Computed values

| Crystal | Space group | Case | Theory | Remark | Calculated band gap [eV] | experiment |
|---|---|---|---|---|---|---|
| Cd3PBi | Cmme | at 2 GPa | GGA-PBEsol | - | 0.00 | - |
| CuScO2 | P63/mmc | at the lattice parameters of CuInO2 | GW (G0W0@PBEsol) | - | 3.56 | unstrained CuScO2 (phase not stated): optical gap 3.3 eV |
| Al3AsSb2 | I-4m2 | - | PBEsol+D3(BJ) | - | 0.99 | - |
| GeIn2Te4 | - | 2D form | r²SCAN | - | 0.00 | - |
| HfSe2 | P21/c | - | LDA | - | 0.26 | HfSe2 (P-3m1): band gap 1.31 eV (20 K, transmittance and thermoreflectance) |
| GeSiO4 | P21/c | [100] axis strained uniaxially by -0.5% | LDA | - | 2.78 | - |
| BiSbS3 | C2 | +3.6% (100) biaxial strain | HSE | - | 1.89 | - |
| HfZr3O8 | R-3m | - | HSE | - | 5.08 | - |
| YLuCl6 | C2 | under uniaxial strain of +1% in the [100] direction, other dimensions fixed | PBE0 | - | 6.84 | - |
| HfAg3 | P63/mmc | at the lattice parameters of HfPd3 | GGA-PBEsol | - | 0.00 | - |
| Ni4GeSi3 | Amm2 | +1.5% (001) biaxial strain | LDA | - | 0.00 | - |
| WSe2 | P63/mmc | on the lattice of WS2 | HSE06@PBE | - | 0.85 | unstrained WSe2 (P63/mmc): band gap 1.2 eV (indirect) |
| InGaN2 | P3m1 | -1% (0001) biaxial strain | HSE06@PBE | - | 1.35 | In0.5Ga0.5N (alloy, wurtzite, P63mc): band gap 1.75 eV (film, 295 K, optical absorption) |
| anatase-type SnO2 | I41/amd | - | GW (G0W0@PBE) | - | 3.12 | SnO2 (tetragonal): band gap 3.6 eV (bulk value) |
| AlCl3 | - | 2D form, in-plane strain: +1%, biaxial | HSE06@PBE | - | 6.90 | - |
| HfTi3Si4 | Pm | under uniaxial strain of -4.5% in the [100] direction, other dimensions fixed | WC | - | 0.00 | - |
| SnGeC14 | P-4m2 | -1% (001) biaxial strain | HSE | - | 2.59 | - |
| HfWCN | P3m1 | - | GGA-PBEsol | - | 0.00 | - |
| NiCrO4 | Pnma | - | GGA-PBEsol | doubtful: the gap is so narrow that the bands may be crossed or inverted | 0.10 | - |
| Sc2Sb2SeS3Te2 | - | sheet | HSE | - | 1.91 | - |
| half-Heusler LuNiSb | F-43m | - | GGA-PBE | - | 0.18 | - |
| Hf3Zr2C5 | C2/m | -0.8% uniaxial strain along [001] | WC | - | 0.00 | - |
| rutile HfO2 | - | - | LDA | - | 3.68 | HfO2 (phase not stated): band gap 5.5 eV |
| BiSb3Se2Te4 | - | 2D form | GGA-PBE | - | 0.67 | - |